{"compound": "rhombohedral Li₂Na₂OSe", "space_group": "#160", "system": "at p = 3 GPa", "method": "DFT-PBEsol", "remark": "doubtful", "shortest distance from Se to its first shell of neighbours [Å]": 2.609}
{"compound": "monoclinic ordered W₀.₅Mo₀.₅Se₁.₇₅Te₀.₂₅", "space_group": "#6", "method": "rev-vdW-DF2", "lattice constant a [Å]": 6.890, "lattice constant b [Å]": 3.334, "lattice constant c [Å]": 11.54, "density [g/cm³]": 8.077, "mean distance to the nearest neighbour [Å]": 2.556, "β of the conventional cell [°]": 106.0}
{"compound": "rhombohedral Zr₃Si₃N₈", "space_group": "#146", "method": "DFT-PBE", "computed band gap [eV]": 2.45}
{"compound": "hexagonal Gd₂O₃", "system": "-1.5% uniaxial deformation along [11̄00]", "method": "DFT-r2SCAN", "lowest optical phonon at the zone centre (negative if imaginary) [cm⁻¹]": 103.7}
{"compound": "monoclinic ZnMg₂O₃", "space_group": "#12", "system": "-1% biaxial strain parallel to (010)", "method": "DFT-PBE", "volume [Å³ per atom]": 9.6}
{"compound": "SiGe", "space_group": "Pmma", "system": "+1% biaxial strain in the (001) plane, other dimensions held", "method": "DFT-PBE", "computed band gap [eV]": 0.25, "lab value": "Si0.5Ge0.5 (alloy, amorphous): optical gap 1.45 eV (film, hydrogenated a-Si,Ge:H, about 50 at.% Ge, glow discharge, Tauc plot)"}
{"compound": "rutile HfO₂", "space_group": "#136", "system": "[100] axis strained by -3%, remaining dimensions unchanged", "method": "WC", "computed band gap [eV]": 3.97, "lab value": "unstrained HfO2 (phase not stated): band gap 6.0 eV"}
{"compound": "Hf3NbO8", "space_group": "Cmmm", "method": "MACE-MPA-0 (machine-learned potential)", "remark": "without LO-TO splitting", "highest zone-center phonon frequency [cm⁻¹]": 656}
{"compound": "tetragonal MoCrCd₂O₈", "space_group": "#119", "method": "DFT-PBE", "remark": "doubtful", "hole mass (harmonic mean over directions) [m_e]": 3.958}
{"compound": "K2TaBiO6", "space_group": "Pm", "system": "on the lattice of K2TaNbO6", "method": "DFT-r2SCAN", "density of states within about 0.2 eV of the Fermi level [states/eV per atom]": 0.062}
{"compound": "B3 AlSb", "system": "at p = 3 GPa", "method": "DFT-PBEsol", "volume [Å³ per atom]": 27.7, "lab value": "AlSb (F-43m) at ambient pressure: volume 28.86 Å³/atom (diffraction)"}
{"compound": "Ni", "space_group": "Fm-3m", "method": "DFT-PBEsol", "bulk modulus [GPa]": 231, "lab value": "bulk modulus 190 GPa (polycrystal, 300 K)"}
{"compound": "rhombohedral Sc₅Y₂N₇", "space_group": "#166", "system": "+3% biaxial strain parallel to (0001)", "method": "DFT (LDA)", "remark": "doubtful", "energy relative to the unstrained cell [meV/atom]": 28.48}
{"compound": "hexagonal Ag₂O", "system": "+2% uniaxial deformation along [112̄0]", "method": "DFT-PBE", "density of states at the Fermi level [states/eV per atom]": 0.683, "mean Fermi velocity [10⁵ m/s]": 3.524, "energy relative to the unstrained cell [meV/atom]": 0.666, "uniaxial stress, positive in tension [GPa]": 0.822}
{"compound": "Cd3Hg3SeTe5", "space_group": "Cm", "method": "DFT-PBEsol", "shortest distance from Cd to its first shell of neighbours [Å]": 2.790, "longest distance from Cd to its first shell of neighbours [Å]": 2.825}
{"compound": "monoclinic ordered Ge₀.₂₅Si₀.₇₅O₂", "space_group": "#5", "method": "DFT-PBEsol", "hole mass (harmonic mean over directions) [m_e]": 2.401}
{"compound": "orthorhombic ordered Ti₀.₂Zr₀.₈N", "space_group": "#71", "method": "vdW-DF-cx", "density of states within about 0.2 eV of the Fermi level [states/eV per atom]": 0.355}
{"compound": "orthorhombic SnIn₃Cu₂Au₂", "space_group": "#25", "method": "DFT-PBE", "density of states within about 0.2 eV of the Fermi level [states/eV per atom]": 0.332}
{"compound": "rhombohedral ordered Hg₀.₅Zn₀.₅Se₀.₅Te₀.₅", "space_group": "#160", "system": "at the lattice parameters of CdZnSeTe", "method": "MACE-MPA-0+D3(BJ) (machine-learned potential)", "lowest optical phonon at the zone centre (negative if imaginary) [cm⁻¹]": 24.88}
{"compound": "YCrO3", "space_group": "Pnma", "system": "+2% biaxial strain in the (100) plane, other dimensions held", "method": "DFT-PBE", "remark": "not the ground state", "net magnetic moment [μB per atom]": 0.60}
{"compound": "TaCrSe₄", "system": "two-dimensional (2D) nanosheet", "method": "HSEsol", "largest spin moment on one atom [μB]": 3.022}
{"compound": "trigonal RuCuAg", "space_group": "#156", "method": "PET-OMat-S (machine-learned potential)", "remark": "without LO-TO splitting", "highest zone-center phonon frequency [cm⁻¹]": 221}
{"compound": "rhombohedral ordered RbO₃I₀.₅Br₀.₅", "space_group": "#160", "system": "+0.5% biaxial strain parallel to (101̄0)", "method": "DFT-PBEsol", "energy relative to the unstrained cell [meV/atom]": 0.135, "mean in-plane stress, positive in tension [GPa]": 0.205}
{"compound": "hexagonal WS₃", "space_group": "#191", "method": "revPBE", "density of states within about 0.4 eV of the Fermi level [states/eV per atom]": 0.513}